Formula & Space group & Theory & Remark & Result & experimental value \\
\hline
rhombohedral Bi$_{8}$Te$_{9}$ & R$\bar{3}$m & r2SCAN+D3(BJ) & - & formation enthalpy -0.24 eV per atom & formation enthalpy -286.9 kJ/mol (powder, 298 K, EMF of concentration cells) \\
monoclinic Pd$_{2}$PtTiSi$_{4}$ & Pm & DFT-PBE & doubtful: it relaxed to a cell whose proportions differ from the given one's by over 8% & bulk modulus K 139 GPa & - \\
rhombohedral ordered In$_{0.75}$Al$_{0.25}$P$_{0.5}$As$_{0.5}$ & R3m & DFT-PBE & - & volume per atom 26.4 Å³/atom & - \\
orthorhombic GaMnSr$_{2}$O$_{5}$ & Ima2 & PBE+U & - & largest atomic spin magnetic moment 3.900 μB & ordered moment 3.16 μB (for Mn, neutron powder diffraction) \\
CdB2CGe & Pmn21 & PET-OMat-S (machine-learned potential) & - & formation enthalpy 0.53 eV per atom & - \\
hexagonal SnO (tin monoxide) & P6$_{3}$mc & rev-vdW-DF2 & - & relative total energy (Cmc21 phase taken as zero) 304.3 meV atom⁻¹ & - \\
Os2CdZn4Ga & R-3m & DFT-PBE & - & DOS within ~0.2 eV of E$_{F}$ 0.394 states/eV per atom & - \\
trigonal SiNb$_{2}$N$_{3}$ & P$\bar{3}$m1 & DFT-PBEsol & - & DOS within ~0.4 eV of E$_{F}$ 0.331 states/eV per atom & - \\